Computed values

Formula & Symmetry & Method & Bulk modulus [GPa] & expt. \\
\hline
delta-NTa & Fm-3m & GGA-PBE & 333 & NTa (P-6m2): bulk modulus = 351 GPa (powder, in situ high-pressure X-ray diffraction) \\
AsGa$_4$InP$_4$ & R3m & GFN1-xTB (tight binding) & 69 & - \\